Computed values

crystal & space group & case & measured & method & result \\
\hline
In2Al4As3Sb3 & P3m1 & - & - & r2SCAN & single-crystal elastic constant C33 117.9 GPa; single-crystal elastic constant C44 28.42 GPa; ν (Hill average) 0.266; Vickers hardness (empirical model) 4.892 GPa; v$_{L}$ (polycrystal) 4.704 km/s; polycrystalline shear wave velocity 2.656 km/s \\
SrPdSn$_{3}$ & I4mm & - & - & HSE06 & single-crystal elastic constant C33 86.83 GPa; single-crystal elastic constant C44 24.69 GPa; ν (Hill average) 0.338; v$_{L}$ (polycrystal) 3.669 km/s; polycrystalline shear wave velocity 1.817 km/s; Debye temperature from elastic constants 204.3 K \\
Sc$_{2}$Co$_{3}$Si & P6$_{3}$/mmc & - & - & r2SCAN & single-crystal elastic constant C33 290.1 GPa; single-crystal elastic constant C44 65.82 GPa; ν (Hill average) 0.279; v$_{L}$ (polycrystal) 6.807 km/s; polycrystalline shear wave velocity 3.766 km/s; Debye temperature from elastic constants 527.5 K \\
MgScBi & P4/nmm & - & - & r2SCAN & single-crystal elastic constant C33 111.1 GPa; single-crystal elastic constant C44 20.37 GPa; ν (Hill average) 0.268; v$_{L}$ (polycrystal) 3.632 km/s; polycrystalline shear wave velocity 2.045 km/s; Debye temperature from elastic constants 230.3 K \\
HfFePtSi$_{2}$ & I-4m2 & keeping the HfFeNiSi$_{2}$ lattice & - & PBEsol & single-crystal elastic constant C33 503.2 GPa; single-crystal elastic constant C44 121.7 GPa; ν (Hill average) 0.317; v$_{L}$ (polycrystal) 6.187 km/s; polycrystalline shear wave velocity 3.200 km/s; Debye temperature from elastic constants 451.9 K \\
potassium hexaiodotellurate (K$_{2}$TeI$_{6}$) & R-3 & - & - & HSE06+D3 & single-crystal elastic constant C33 12.31 GPa; single-crystal elastic constant C44 4.11 GPa; ν (Hill average) 0.333 \\
Ca$_{5}$Bi$_{2}$O$_{2}$ & P4/mmm & - & - & PBEsol & single-crystal elastic constant C33 104.6 GPa; single-crystal elastic constant C44 34.65 GPa; ν (Hill average) 0.241; v$_{L}$ (polycrystal) 4.441 km/s; polycrystalline shear wave velocity 2.593 km/s; Debye temperature from elastic constants 298.7 K \\
InB$_{2}$P$_{2}$Sb & P3m1 & - & - & PBEsol & single-crystal elastic constant C33 230.4 GPa; single-crystal elastic constant C44 47.02 GPa; ν (Hill average) 0.280; Vickers hardness (empirical model) 7.037 GPa; v$_{L}$ (polycrystal) 5.548 km/s; polycrystalline shear wave velocity 3.067 km/s \\
MgCdSe$_{2}$ & R3m & - & - & r2SCAN & single-crystal elastic constant C33 83.37 GPa; single-crystal elastic constant C44 14.28 GPa; ν (Hill average) 0.354; v$_{L}$ (polycrystal) 4.051 km/s; polycrystalline shear wave velocity 1.923 km/s; Debye temperature from elastic constants 213.3 K \\
Cr2FeN & P63/mmc & - & - & LDA & single-crystal elastic constant C33 609.1 GPa; single-crystal elastic constant C44 113.3 GPa; ν (Hill average) 0.303; v$_{L}$ (polycrystal) 8.115 km/s; polycrystalline shear wave velocity 4.314 km/s; Debye temperature from elastic constants 685.2 K \\
Ti$_{4}$NiAg & P4/mmm & - & - & HSE06 & single-crystal elastic constant C33 164.4 GPa; single-crystal elastic constant C44 70.44 GPa; ν (Hill average) 0.312; v$_{L}$ (polycrystal) 5.793 km/s; polycrystalline shear wave velocity 3.026 km/s; Debye temperature from elastic constants 401.8 K \\
AlInS2 & R-3m & - & - & r2SCAN & single-crystal elastic constant C33 121.2 GPa; single-crystal elastic constant C44 12.80 GPa; ν (Hill average) 0.326; v$_{L}$ (polycrystal) 4.772 km/s; polycrystalline shear wave velocity 2.426 km/s; Debye temperature from elastic constants 296.3 K \\
ZrScZn$_{4}$ & P6$_{3}$mc & keeping the ScAgZn$_{4}$ lattice & - & r2SCAN & single-crystal elastic constant C33 182.5 GPa; single-crystal elastic constant C44 68.59 GPa; ν (Hill average) 0.274; v$_{L}$ (polycrystal) 5.494 km/s; polycrystalline shear wave velocity 3.066 km/s; Debye temperature from elastic constants 405.4 K \\
La$_{3}$Ni$_{2}$S$_{6}$ & I4/mmm & - & - & PBEsol & single-crystal elastic constant C33 126.1 GPa; single-crystal elastic constant C44 25.59 GPa; ν (Hill average) 0.330; v$_{L}$ (polycrystal) 4.805 km/s; polycrystalline shear wave velocity 2.422 km/s; Debye temperature from elastic constants 293.4 K \\
carbon dioxide (CO$_{2}$) & P4$_{2}$/mnm & pressurized to 4 GPa & CO2 (Pa-3) at ambient pressure: Poisson's ratio = 0.26 (80 K) & optB88-vdW & single-crystal elastic constant C33 49.39 GPa; single-crystal elastic constant C44 19.83 GPa; ν (Hill average) 0.354 \\
BaAl$_{2}$In$_{2}$O$_{7}$ & P6$_{3}$/m & pressurized to 4.5 GPa & - & PBEsol & single-crystal elastic constant C33 267.6 GPa; single-crystal elastic constant C44 58.84 GPa; ν (Hill average) 0.326; v$_{L}$ (polycrystal) 6.532 km/s; polycrystalline shear wave velocity 3.318 km/s; Debye temperature from elastic constants 464.8 K \\